Compound; Space group; System; Method; Result; measured
AgAuTe; Cmcm; (100) surface, 4.4 Å film; PBEsol; surface energy 0.32 J/m2; -
scheelite zirconium germanate; -; (001) surface, 7.9 Å film; HSE06@PBE; ionization energy 8.81 eV; -
boron nitride (BN); P-6m2; isolated sheet, 4 layers; HSE06@PBE; calculated band gap 5.64 eV; BN (P-6m2): optical gap 5.83 eV (film, 1 layer, UV-vis absorption)
Fe3Ni2; Immm; (001) surface, 13.1 Å film; PBEsol; net magnetic moment 1.83 μB/atom; -